rev-vdW-DF2 predicts that TiSnS2Se2 in Cm, No. 8 (-0.8% axial strain in the [010] direction) has an average volume per atom of 23.3 Å^3/atom.

DFT-PBEsol gives SnBiSe2 in P2_1/m, No. 11 an average volume per atom of 26.7 Å^3/atom.

DFT-PBEsol gives Ge5Si2 in R3m, No. 160 (at p = 3 GPa) an average volume per atom of 21.1 Å^3/atom.

rev-vdW-DF2 gives gray As in R-3m, No. 166 an average volume per atom of 22.0 Å^3/atom. As measured, it has a volume of 21.33 Å³/atom (78 K, diffraction).

PET-OMat-S (machine-learned potential) gives Sr2MnO3 in C2/c, No. 15 (ε_biax = -2% in the (001) plane) (remark: not the ground state) an average volume per atom of 16.1 Å^3/atom.

hybrid DFT (HSE06) predicts that Bi4As3Se in Pm, No. 6 has an average volume per atom of 28.0 Å^3/atom.

HSEsol gives MnCo2Al3 in P4/mmm, No. 123 (remark: doubtful) an average volume per atom of 12.7 Å^3/atom.

DFT-PBEsol predicts that CsCu2P in I41/amd (at 2 GPa) has an average volume per atom of 27.9 Å^3/atom.

MACE-MPA-0 (machine-learned potential) predicts that Sc4SbTe2Se in I4/mmm has an average volume per atom of 24.3 Å^3/atom.

SCAN+rVV10 predicts that PdAgSn4 in P4/mmm has an average volume per atom of 23.5 Å^3/atom.

DFT (r2SCAN) predicts that Ga4B3As7 in R3m, No. 160 (ε_biax = +2% in the (0001) plane) has an average volume per atom of 19.4 Å^3/atom.

HSE06+D3 predicts that HfZrPdS6 in P1 (+2% biaxial strain in the (010) plane) has an average volume per atom of 21.0 Å^3/atom.

hybrid DFT (HSE06) gives Sr2MgH6 in P-3m1 an average volume per atom of 12.0 Å^3/atom.

DFT-PBEsol predicts that AgAlS2 in P3m1, No. 156 (+0.5% axial strain in the [11-20] direction) has an average volume per atom of 17.9 Å^3/atom. In experiments on unstrained AgAlS2 (P3m1), the volume is 18.14 Å³/atom (diffraction).

hybrid DFT (HSE06) gives SrLa2Te2F4 in I4/mmm, No. 139 (-1% axial strain in the [001] direction) an average volume per atom of 21.0 Å^3/atom.

MACE-MPA-0 (machine-learned potential) gives Sc4O in Cmce an average volume per atom of 19.4 Å^3/atom.

mBEEF gives Mg4CuGa in I422, No. 97 (at p = 8 GPa) an average volume per atom of 16.8 Å^3/atom.

optB86b-vdW predicts that CoTe in I-4m2 has an average volume per atom of 22.3 Å^3/atom.

EAM (force field) gives Co2Pd3Pt3 in Fmmm, No. 69 (remark: not the ground state) an average volume per atom of 13.9 Å^3/atom.

DFT (r2SCAN) predicts that Hf2TiNi4Ge4 in Immm (-0.8% uniaxial strain along [010]) has an average volume per atom of 14.3 Å^3/atom.

DFT-PBEsol predicts that Nb2Hf2C3 in R3m, No. 160 has an average volume per atom of 13.0 Å^3/atom.

DFT-PBEsol gives FePd3Pt5 in Imm2, No. 44 (magnetic moments reversed on every other (001) plane) an average volume per atom of 14.5 Å^3/atom.

MS2 predicts that IrSi in Pm-3m, No. 221 has an average volume per atom of 13.1 Å^3/atom. When IrSi (Pnma) is measured, the volume is 13.99 Å³/atom (diffraction).

PET-OMAD-S (machine-learned potential) predicts that NbCu3Al in Cmcm (-0.75% uniaxial strain along [001]) has an average volume per atom of 13.3 Å^3/atom.